Calculated properties

Measurements on MoCaO4 (I41/a) find a band gap of 4.5 eV (tetragonal scheelite, single crystal, optical absorption). hybrid DFT (HSE06) predicts that powellite (MoCaO$_{4}$) has a calculated bandgap energy of 4.88 eV.

In experiments on SrCl2 (Fm-3m), the band gap is 7.5 eV (Cl K and L2). DFT-PBEsol predicts that fluorite-type SrCl$_{2}$ has a calculated bandgap energy of 5.23 eV.

hybrid DFT (HSE06) predicts that ordered Ge$_{2.5}$Si$_{0.5}$N$_{4}$ [#216] ((111) biaxial strain, ε = +0.75%) has a calculated bandgap energy of 3.18 eV.

DFT-PBEsol predicts that WAlO4 [Cmmm] (-3% uniaxial strain along [001]) has a calculated bandgap energy of 0.00 eV.

hybrid DFT (HSE06) gives Sn$_{2}$BaO$_{3}$ [#15] (+2.25% shear deformation between [001] and [010]) a calculated bandgap energy of 1.69 eV.

HISS gives Mo$_{2}$VTa$_{2}$ [#166] a calculated bandgap energy of 0.00 eV.

In experiments on unstrained GaAs (F-43m), the band gap is 1.4 eV (300 K). N12-SX gives zinc-blende GaAs (+2.4% [111] uniaxial strain) a calculated bandgap energy of 1.20 eV.

DFT (r2SCAN) gives SnHgLi$_{2}$SeTe$_{3}$ [#8] a calculated bandgap energy of 0.84 eV.

evGW0@PBEsol gives SbOF [#33] a calculated bandgap energy of 5.46 eV.

DFT (r2SCAN) gives Ag2Ga2STe3 [C2] (at 1.5 GPa) a calculated bandgap energy of 1.01 eV.

DD-r2SCANH+SOC predicts that MgCaSbCl [#166] (using the CaMgAsCl cell parameters) has a calculated bandgap energy of 2.20 eV.

hybrid DFT (HSE06) predicts that LaAuO2 [R-3m] (at 12 GPa) has a calculated bandgap energy of 3.65 eV.

HISS predicts that Pb$_{2}$MgSSe$_{2}$ [#36] (using the MgHg$_{2}$SSe$_{2}$ cell parameters) has a calculated bandgap energy of 0.46 eV.

BEEF-vdW predicts that TaNbMn2 [P4/mmm] has a calculated bandgap energy of 0.00 eV.

hybrid DFT (HSE06) gives CuBa$_{2}$LiAs$_{2}$ [#187] (using the LiBa$_{2}$CuSb$_{2}$ cell parameters) a calculated bandgap energy of 0.68 eV.

Measurements on GaAgO2 (β, cristobalite type) find a band gap of 2.18 eV. GW (G0W0@r2SCAN) gives GaAgO$_{2}$ [#12] a calculated bandgap energy of 2.07 eV.

DFT (r2SCAN) predicts that Al$_{2}$In$_{4}$N$_{5}$Sb [#156] has a calculated bandgap energy of 0.00 eV.

hybrid DFT (HSE06) predicts that ordered Sr$_{0.8}$Ba$_{0.2}$S [#139] has a calculated bandgap energy of 3.31 eV.

hybrid DFT (HSE06) predicts that BaMgZrSe4 [P4/nbm] (+2.4% biaxial strain in the (001) plane) has a calculated bandgap energy of 3.40 eV.

PBEsol0 predicts that Mg2V2O7 [C2/m] has a calculated bandgap energy of 4.72 eV.

DFT (r2SCAN) predicts that PtIr$_{3}$Mo$_{2}$W$_{2}$ [#35] has a calculated bandgap energy of 0.00 eV.

DFT (LDA) predicts that ZrV4W [F-43m] (at 6 GPa) has a calculated bandgap energy of 0.00 eV.

DD-r2SCANH predicts that GaBa$_{2}$O$_{3}$Br [#129] has a calculated bandgap energy of 4.44 eV.

DFT-PBEsol predicts that AlAuTe$_{2}$ [#166] has a calculated bandgap energy of 0.20 eV.

TASK gives AlAsO$_{4}$ [#227] a calculated bandgap energy of 4.87 eV.

hybrid DFT (HSE06) gives Zn$_{3}$CdBe$_{3}$Se$_{7}$ [#160] a calculated bandgap energy of 2.32 eV.

DFT (LDA) gives Cd$_{2}$CaRb$_{2}$O$_{4}$ [#12] a calculated bandgap energy of 1.24 eV.

HISS gives ZnBr$_{2}$ [#137] a calculated bandgap energy of 4.86 eV.

MS-PBEl predicts that YSeO3F [P21/m] (-0.75% uniaxial strain along [100]) has a calculated bandgap energy of 4.47 eV.

As measured, unstrained Sn2S3 (Pnma) has a band gap of 1.09 eV. DD-RSH-CAM+SOC gives ottemannite Sn$_{2}$S$_{3}$ ((001) biaxial strain, ε = -1.5%) a calculated bandgap energy of 1.32 eV.

hybrid DFT (HSE06) predicts that La2RuZn3 [R-3m] has a calculated bandgap energy of 0.00 eV.

PBE0+SOC gives Rb2PdS2 [Immm] a calculated bandgap energy of 2.97 eV.